DFT results

formula & symmetry & case & experiment & theory & remark & result \\
\hline
ScNH3Br3 & P-1, No. 2 & - & - & r²SCAN+rVV10 and r²SCAN & - & conduction-band Fröhlich electron–phonon coupling constant 5.32; stabilisation energy of the electron polaron 175 meV; hole Fröhlich coupling constant 3.84; hole polaron stabilization energy 123 meV; averaged LO-phonon energy ELO 30 meV \\
Ti2La2O5Se2 & C2/m, No. 12 & T = 300 K & - & r²SCAN & - & median vg of heat-carrying phonons along the κ_max direction 2.2 km/s; median τ of heat-carrying phonons along the κ_max direction 4.3 ps \\
magnesium molybdate & P2/c, No. 13 & - & MgMoO4 (C2/m): refractive index 1.82 (powder, at 589 nm, least principal value, grain immersion in white light) & r²SCAN & - & optical permittivity ε_opt 4.27; ε_ion 8.26; optical refractive index 2.07; birefringence 0.322; reflectance R (hν < Eg) 0.121; electronic polarisability 9.12 Å³ per formula unit \\
enargite-type copper selenophosphate & - & conduction electrons & - & r²SCAN + SOC & The undoped crystal's own electrons and holes change the coefficient by 10 μV/K or more up to 10¹⁸ per cm³ at 600 K and up to 10¹⁹ at 900 K, and the second set's often at heavier doping and lower temperature too. Those values hang on the gap, and on giving electrons and holes the same relaxation time. r2SCAN usually makes a gap too narrow. HSE06 gives these bands a gap of 1.02 eV & Seebeck coefficient S at T = 900 K and doping concentration 1e+18 cm⁻³ -121 uV/K; Seebeck coefficient S at T = 900 K and doping concentration 1e+19 cm⁻³ -218 uV/K; Seebeck coefficient S at T = 900 K and doping concentration 1e+20 cm⁻³ -249 uV/K; Seebeck coefficient S at T = 900 K and doping concentration 1e+21 cm⁻³ -117 uV/K \\
VCuO4 & Imma, No. 74 & - & - & HSE & - & optical permittivity ε_opt 6.48; optical refractive index 2.55; birefringence 1.198; reflectance R (hν < Eg) 0.190; electronic polarisability 9.80 Å³ per formula unit \\
chalcopyrite TlCuS2 & I-42d & - & - & r²SCAN & - & dω/dP of the highest-frequency phonon 8.0 cm-1/GPa; Grüneisen parameter γi of the highest-wavenumber mode 1.77; minimum mode Grüneisen parameter γ_min (ω ≥ 50 cm-1) -1.0; K0 64 GPa \\
Ba2As2O5 & P2_1/c, No. 14 & - & - & r²SCAN & - & highest phonon frequency ω_max 765 cm⁻¹; maximum ωLO(Γ) 763 cm⁻¹; mean phonon frequency 274 cm⁻¹; Debye temperature ΘD based on the mean phonon frequency ⟨ω⟩ 526 K; largest phonon band gap 50 cm⁻¹; zero-point vibrational energy 51.0 meV atom⁻¹ \\
BaIn2Te2S2 & Cccm & at 600 K & - & r²SCAN+rVV10 & - & a-axis lattice thermal conductivity 1.0 W/mK; b-direction phonon thermal conductivity kph 0.58 W/mK; LTC along the c-axis 0.51 W/mK \\
BeCdSe2 & Pmc2_1, No. 26 & - & - & r²SCAN & - & k²_max (thickness-shear mode) 0.4 %; maximum e31,f of a clamped film 0.16 C m⁻²; (e31,f²/ε)_max 0.32 GPa \\
Cr4MnCuS8 & F-43m, No. 216 & - & - & r²SCAN & - & root-mean-square displacement of Cu along one axis at 298 K 0.097 Å; root-mean-square displacement of Mn along one axis at 298 K 0.088 Å; root-mean-square displacement of Cr along one axis at 298 K 0.081 Å; root-mean-square displacement of S along one axis at 298 K 0.083 Å \\
Tl2GeS3 & P-1, No. 2 & - & - & r²SCAN and r²SCAN+rVV10 & - & highest polar LO phonon frequency 438 cm⁻¹ \\
stannite-type InZn2CuSe4 & - & - & - & r²SCAN & - & strongest IR peak position 195 cm⁻¹; IIR of the strongest band 541 km/mol; summed IR intensity ΣI_IR 1250 km/mol; highest polar LO phonon frequency 234 cm⁻¹ \\
ScTlS2 & P6_3/mmc, No. 194 & - & - & r²SCAN & - & highest phonon frequency ω_max 367 cm⁻¹; mean phonon frequency 170 cm⁻¹; Debye temperature ΘD based on the mean phonon frequency ⟨ω⟩ 326 K; largest phonon band gap 0 cm⁻¹; zero-point vibrational energy 31.6 meV atom⁻¹; gravimetric heat capacity at constant volume (298 K) 0.297 kJ/(kg K) \\
FeMnB3 & Cmcm, No. 63 & - & - & r²SCAN & - & RMS atomic displacement (B, a axis, 298 K) 0.068 Å; root-mean-square displacement of boron atoms along b at 298 K 0.061 Å; u_rms of B along c at 298 K 0.057 Å \\
Sr2SeO5 & I4mm, No. 107 & - & - & r²SCAN & without LO-TO splitting & highest-frequency Γ mode without LO–TO splitting 857 cm⁻¹ \\
ordered W0.5Mo0.5TeSe & P-6m2, No. 187 & - & - & r²SCAN and r²SCAN+rVV10 & - & static dielectric constant 15 \\
ordered Ga0.75Al0.25N & Pm, No. 6 & conduction electrons & - & r²SCAN + SOC & - & Seebeck coefficient S at T = 600 K and doping concentration 1e+18 cm⁻³ -392 uV/K; Seebeck coefficient S at T = 600 K and doping concentration 1e+19 cm⁻³ -203 uV/K; Seebeck coefficient S at T = 600 K and doping concentration 1e+20 cm⁻³ -66 uV/K \\
chalcopyrite magnesium germanium phosphide & - & conduction electrons & - & r²SCAN + SOC & - & Seebeck coefficient S at T = 900 K and doping concentration 1e+18 cm⁻³ -676 uV/K; Seebeck coefficient S at T = 900 K and doping concentration 1e+19 cm⁻³ -478 uV/K; Seebeck coefficient S at T = 900 K and doping concentration 1e+20 cm⁻³ -285 uV/K; Seebeck coefficient S at T = 900 K and doping concentration 1e+21 cm⁻³ -132 uV/K \\
cadmium diarsenide & I4_122, No. 98 & hole carriers & - & HSE06 + SOC & - & highest power factor normalised by the relaxation time at 300 K 12 ×10¹⁰ W/(m K² s); highest power factor normalised by the relaxation time at 600 K 33 ×10¹⁰ W/(m K² s); highest power factor normalised by the relaxation time at 900 K 52 ×10¹⁰ W/(m K² s) \\
Na3MoO3F3 & R3 & holes & - & r²SCAN + SOC & The holes are so heavy that they may hop rather than move in bands, which the calculation assumes & Seebeck coefficient S at T = 600 K and doping concentration 1e+18 cm⁻³ 847 uV/K; Seebeck coefficient S at T = 600 K and doping concentration 1e+19 cm⁻³ 649 uV/K; Seebeck coefficient S at T = 600 K and doping concentration 1e+20 cm⁻³ 450 uV/K; Seebeck coefficient S at T = 600 K and doping concentration 1e+21 cm⁻³ 249 uV/K \\
Sn2CuAs3 & Cc, No. 9 & conduction electrons & - & r²SCAN + SOC & The undoped crystal's own electrons and holes change the coefficient by 10 μV/K or more up to 10¹⁹ per cm³ at 300 K, up to 10²⁰ at 600 K and up to 10²⁰ at 900 K, and the second set's often at heavier doping and lower temperature too. Those values hang on the overlap, and on giving electrons and holes the same relaxation time. r2SCAN can close a real gap & highest power factor normalised by the relaxation time at 300 K 14 ×10¹⁰ W/(m K² s); highest power factor normalised by the relaxation time at 600 K 33 ×10¹⁰ W/(m K² s); highest power factor normalised by the relaxation time at 900 K 56 ×10¹⁰ W/(m K² s) \\
O1-cobalt dioxide & - & T = 300 K & - & r²SCAN+U+rVV10 & - & lattice thermal conductivity along the a axis within a single 100 nm grain 100 W/mK; intragrain lattice thermal conductivity along b for a grain size of 100 nm 100 W/mK; lattice contribution to the thermal conductivity along c within one grain of size 100 nm 2.5 W/mK \\
HfCaLi2F8 & I-4, No. 82 & - & - & r²SCAN & - & root-mean-square displacement of Li along one axis at 0 K 0.083 Å; root-mean-square displacement of Ca along one axis at 0 K 0.047 Å; root-mean-square displacement of Hf along one axis at 0 K 0.030 Å; root-mean-square displacement of F along one axis at 0 K 0.062 Å \\
RhLi3H4 & Cmcm, No. 63 & hole carriers & - & r²SCAN + SOC & The undoped crystal's own electrons and holes change the coefficient by 10 μV/K or more up to 10¹⁹ per cm³ at 600 K and up to 10²⁰ at 900 K, and the second set's often at heavier doping and lower temperature too. Those values, of which some even have their sign reversed, hang on the gap, and on giving electrons and holes the same relaxation time. r2SCAN usually makes a gap too narrow. HSE06 gives these bands a gap of 1.00 eV & Seebeck coefficient S at T = 300 K and doping concentration 1e+18 cm⁻³ 676 uV/K; Seebeck coefficient S at T = 300 K and doping concentration 1e+19 cm⁻³ 478 uV/K; Seebeck coefficient S at T = 300 K and doping concentration 1e+20 cm⁻³ 281 uV/K; Seebeck coefficient S at T = 300 K and doping concentration 1e+21 cm⁻³ 93 uV/K \\